| Crystal | Symmetry | Case | Theory | V/N [Å3/atom] | experimental value |
|---|---|---|---|---|---|
| Zr2PdAu3Al2 | P3m1 | - | HSE06 | 18 | - |
| Ca2LaNbO6 | R3 | P = 8 GPa | CHGNet 0.3.0 (machine-learned potential) | 14 | - |
| rock salt ZrC | - | - | PET-OMat-S (machine-learned potential) | 13 | volume 12.98 Å³/atom (298 K, diffraction) |
| Mg2Hg4Se3S3 | P1 | - | HSE06 | 26 | - |
| Cs2SrSnTe4 | I-42m | - | MS1 | 45 | - |
| CaLaPd | Cmcm | - | r2SCAN+rVV10 | 31 | - |
| Mg2Co3Ga | R-3m | - | PBEsol | 13 | - |
| Lu2S2BrI | Pmm2 | - | MACE-MPA-0+D3(BJ) (machine-learned potential) | 30 | - |
| SrCuGe3 | I4mm | - | PET-OMat-S (machine-learned potential) | 21 | - |
| VP2 | C2/m | uniaxial strain ε = +1.6% along [001] | PBEsol | 13 | - |
| MgCdB4C4 | P2/m | - | r2SCAN | 10 | - |
| RuGa2 | Fddd | P = 3 GPa | r2SCAN | 14 | - |
| Cs3AgAuCl2Br3 | I4mm | - | PBEsol | 36 | - |
| GaBNP | P3m1 | - | PET-OMAD-S (machine-learned potential) | 12 | - |
| Ag2SrGeCl6 | R3 | - | MACE-MPA-0 (machine-learned potential) | 28 | - |
| In2Al4P3Sb3 | P3m1 | - | PBEsol | 26 | - |
| Sc2AlN3 | I4/mmm | P = 3 GPa | PBEsol | 10 | - |
| Ag2InAlSeS3 | P1 | - | PET-OMat-S (machine-learned potential) | 24 | - |
| YAP (YAlO3) | - | ε_biax = -2.4% in the (001) plane | PBEsol | 10 | unstrained YAlO3 (P63/mmc): volume 12.34 Å³/atom (diffraction) |
| MgPbCdZnTe4 | P2/m | - | MACE-MPA-0 (machine-learned potential) | 30 | - |
| In4Al2P3Sb3 | P3m1 | uniaxial strain ε = +0.8% along [11-20] | PBEsol | 28 | - |
| Nb6C2ON3 | Cm | - | r2SCAN+SOC | 12 | - |
| CdSnZn2Te4 | I-4 | uniaxial strain ε = -1.5% along [001] | LDA | 32 | - |
| Si4GeSn3 | Amm2 | - | HISS+SOC | 25 | - |